compound & symmetry & case & theory & remark & result & measured \\
\hline
CaZn$_2$Al$_2$ & - & slab model of the (100) surface, approx. thickness 8 Å, Ga instead of the outermost Al & GGA-PBEsol & doubtful & density of states within about 0.2 eV of the Fermi level 0.436 states/eV per atom & - \\
Zr4GaN3 & P63/mmc & neutral Ga vacancy, 48-atom cell & r2SCAN+rVV10 & - & density of states within about 0.4 eV of the Fermi level 0.318 states/eV per atom & - \\
β1-potassium hexafluorouranate(IV) & - & (10-10) slab, t_film = 11.3 Å & HSE & - & net moment 0.22 μB/atom & - \\
ordered CdS$_{0.6}$Te$_{0.4}$ & R3m & - & GGA-PBEsol & - & lowest optical phonon at the zone centre (negative if imaginary) 21.45 cm⁻¹ & - \\
PtTe2 & P-3m1 & Cl substituting for Te, 1 in 18 & r²SCAN & - & density of states within about 0.4 eV of the Fermi level 0.378 states/eV per atom & - \\
HfCoAl & P31m & Zn atom occupying a Co lattice site (9-fold site), on 1 of 9 sublattice sites & MACE-MPA-0 (machine-learned potential) & - & substitution energy 0.45 eV & - \\
Mg$_3$HfMn$_2$N$_6$ & C2/m & - & PBEsol+SOC & not the ground state & net moment 0.50 μB/atom & - \\
InAl$_8$(001) surface & I4/mmm & film thickness 4.0 Å & LDA & doubtful: it includes the strain energy of another functional's geometry & surface energy 1.01 J/m2 & - \\
Ca2Nb2O7 & Fd-3m & C substituting for O (next to 4 Ca), 1 in 28 & GGA-PBEsol & - & substitution energy 9.33 eV & - \\
orthorhombic NbWTi2O8 & No. 35 & neutral Ti vacancy defect (Vac_Ti) (site 2 of 2), supercell size: 24 atoms, reference: pure elements & r2SCAN+rVV10 & - & defect formation energy 3.81 eV & - \\
TaNb3As2P2 & C2 & - & SevenNet-l3i5 (machine-learned potential) & - & shear modulus (Hill average) 88.70 GPa; Young's modulus (Hill average) 227.7 GPa; Poisson's ratio (Hill average) 0.283 & - \\
Ag4SnSe5 & I4/m & (001) surface, 5.5 Å film & HSE & doubtful: it includes the strain energy of another functional's geometry & surface energy 0.20 J/m2 & - \\
Ruddlesden–Popper K$_2$NiF$_4$ & - & - & GGA-PBEsol & not the ground state & volume 14.8 Å³/atom & volume 14.99 Å³/atom (diffraction) \\
Lu$_5$ScRu$_4$Al$_2$ & I4/mmm & - & PET-OMAD-S (machine-learned potential) & - & energy of formation -0.45 eV/atom & - \\
Nb$_5$Ru$_6$Pd(001) surface & Immm & film thickness 6.4 Å & r²SCAN & - & work function 4.71 eV & - \\
ordered Ta$_{1.5}$Nb$_{0.5}$Mo & P4/mmm & - & r²SCAN & - & volume 17.1 Å³/atom & - \\
Ir$_3$Zn$_7$(100) surface & C2/m & film thickness 20.0 Å & LDA & - & work function 4.33 eV & - \\
MgSiSbAs & I2$_1$2$_1$2$_1$ & - & LDA & - & volume 26.2 Å³/atom & - \\
YSi$_3$ & I4/mmm & Ta atom occupying an Y lattice site (site 1 of 2), on 1 of 8 sublattice sites & HSE & - & density of states within about 0.4 eV of the Fermi level 0.320 states/eV per atom & - \\
Ta$_6$CrRu & I4/mmm & - & MS-PBEl & - & density of states within about 0.2 eV of the Fermi level 0.627 states/eV per atom & - \\
Ba$_2$Si(010) surface & Pnma & film thickness 5.3 Å & GGA-PBEsol & - & calculated band gap 0.00 eV & - \\
AlB2-type MgB$_2$ & - & - & r²SCAN & - & lattice constant a 3.066 Å; lattice constant c 3.519 Å & a = 3.086, c = 3.522 Å (hexagonal) \\
HfPt$_2$S$_3$Se$_3$ & Cm & - & vdW-DF-C09 & doubtful: it includes the strain energy of another functional's geometry & energy of formation -0.74 eV/atom & - \\
Li$_2$SrSe$_2$(11-20) surface & P-3m1 & film thickness 6.4 Å & HSE & - & ionization energy 5.24 eV & - \\
PdHF$_6$ & C2/m & - & HSEsol & - & density of states within about 0.4 eV of the Fermi level 0.275 states/eV per atom & - \\
TlFeS$_2$(100) surface & C2/m & film thickness 10.1 Å & r2SCAN+rVV10 & not the ground state; doubtful & surface energy 0.40 J/m2 & - \\
BaLaFeO$_4$(100) surface & I4mm & film thickness 3.8 Å & GGA-PBEsol & - & ionization energy 3.80 eV & - \\
Sb2STe2 & Pm & - & r2SCAN+rVV10 & doubtful: the gap is so narrow that the bands may be inverted & hole mass (harmonic mean over directions) 0.123 m_e & - \\
Y$_2$Te$_3$ & Fddd & - & HSE & - & calculated smallest direct gap 1.276 eV & - \\
Hf$_2$Zr$_4$TiN$_7$ & Cm & - & HSE & - & density of states within about 0.4 eV of the Fermi level 0.291 states/eV per atom & - \\
monoclinic Sr6AuN & No. 12 & neutral Sr vacancy defect (Vac_Sr) (9-fold site), periodic cell with 32 atoms & r²SCAN & - & largest shift of a host atom 0.437 Å & - \\
Ta2NbW5 & P-4m2 & - & r²SCAN & - & density of states within about 0.4 eV of the Fermi level 0.532 states/eV per atom & - \\